Simulation summary

Crystal & Symmetry & Case & Theory & Remark & Real part of the refractive index & Linear birefringence & experiment \\
\hline
zinc-blende boron phosphide & - & at the r2SCAN geometry & r²SCAN with independent particles and HSE06's gap, at 589 nm & - & 2.95 & 0.000 & refractive index 3.1 (at 589 nm) \\
cubic zinc sulfide & - & - & r²SCANh & of the electrons alone, at long wavelengths & 2.28 & 0.000 & refractive index 2.37 (zincblende, average index); ZnS (wurtzite, P63mc): size of the birefringence 0.02 \\
monoclinic BaSm2Ti4O12 & Pm & - & PBE+D3 & of the electrons alone, at long wavelengths & 2.45 & 0.0775 & - \\
monoclinic Li2SO4·H2O & P21 & - & r²SCANh & of the electrons alone, at long wavelengths & 1.47 & 0.0298 & refractive index 1.4863 (at 589 nm, greatest principal value), size of the birefringence 0.024 (single crystal, at 1064 nm) \\
cubic perovskite rubidium cobalt fluoride & - & lattice parameters and atomic positions from r2SCAN+U & HSE06 hybrid DFT & on the structure from r²SCAN+U, of the electrons alone, at long wavelengths & 1.54 & 0.000 & refractive index 1.504 (powder, at 589 nm, grain immersion) \\
monoclinic zirconium triselenide & P21/m & - & r²SCAN0 & of the electrons alone, at long wavelengths & 2.70 & 0.614 & - \\
K2Mo2O7 & P-1 & - & HSE06+D3 & of the electrons alone, at long wavelengths & 1.74 & 0.189 & - \\
sphalerite zinc telluride & - & - & DFT (PBE) & of the electrons alone, at long wavelengths & 3.01 & 0.000 & refractive index 2.76 (at 1240 nm, 298 K) \\
α-lithium zinc phosphate & - & - & HSEsol & of the electrons alone, at long wavelengths & 1.58 & 0.00945 & - \\
chalcopyrite silver gallium sulfide & - & - & HSEsol & of the electrons alone, at long wavelengths & 2.43 & 0.0486 & refractive index 2.4 (chalcopyrite), size of the birefringence 0.054 (ne < no) \\
CaSnSiO5 & C2/c & - & revPBE+D3 & of the electrons alone, at long wavelengths & 1.86 & 0.0519 & refractive index 1.784 (malayaite, at 589 nm, single value given for biaxial mineral) \\
bismuthinite (bismuth sulfide) & - & - & r²SCAN+D3 & of the electrons alone, at long wavelengths & 3.44 & 0.533 & - \\
rock-salt cesium fluoride & - & - & r2SCAN meta-GGA & of the electrons alone, at long wavelengths & 1.51 & 0.000 & refractive index 1.478 (cubic, at 589 nm, 298 K) \\
perovskite rubidium manganese fluoride & Pm-3m & - & BLYP & of the electrons alone, at long wavelengths & 1.62 & 0.000 & refractive index 1.478 (at 589 nm) \\
orthorhombic barium tetratitanate & Pmmn & - & r²SCANh & of the electrons alone, at long wavelengths & 2.21 & 0.0626 & refractive index 2.41 (orthorhombic, at 589 nm, middle principal value) \\
rutile-type manganese(II) fluoride & - & - & DFT (PBEsol) & of the electrons alone, at long wavelengths & 1.74 & 0.0185 & refractive index 1.476 (rutile, single crystal), size of the birefringence 0.029 (at 632 nm) \\
ZnTa2O6 & P42/mnm & - & r2SCAN meta-GGA & of the electrons alone, at long wavelengths & 2.26 & 0.0793 & - \\
2H-molybdenum diselenide & - & - & revPBE+D3 & of the electrons alone, at long wavelengths & 3.89 & 0.962 & refractive index 4.83 (2H, at 750 nm, Kramers-Kronig reflectivity), size of the birefringence 1.44 (layered, uniaxial, at 1550 nm, optically negative, spectroscopic ellipsometry) \\
tetragonal barium molybdate & - & at the r2SCAN geometry & r²SCAN with independent particles and HSE06's gap, at long wavelengths & - & 1.94 & 0.0297 & - \\
chalcopyrite cadmium tin phosphide & I-42d & - & HSEsol & of the electrons alone, at long wavelengths & 3.14 & 0.0334 & refractive index 3.1 (chalcopyrite, at 1600 nm) \\
baghdadite (Ca3ZrSi2O9) & - & - & RPBE & of the electrons alone, at long wavelengths & 1.80 & 0.0347 & refractive index 1.658 (baghdadite, single crystal, at 589 nm, middle principal value, natural, about 11% Ti on Zr site) \\
C & Fd-3m & - & r²SCAN+D3 & of the electrons alone, at long wavelengths & 2.40 & 0.000 & refractive index 2.42 (diamond, average index); C (graphite, P63/mmc): size of the birefringence 0.5 (single crystal) \\
cubic strontium nitrate & Pa-3 & - & r²SCAN0 & of the electrons alone, at long wavelengths & 1.53 & 0.000 & refractive index 1.59 (at 589 nm) \\
M-fergusonite samarium niobate & - & - & PBE+D3 & of the electrons alone, at long wavelengths & 2.19 & 0.117 & - \\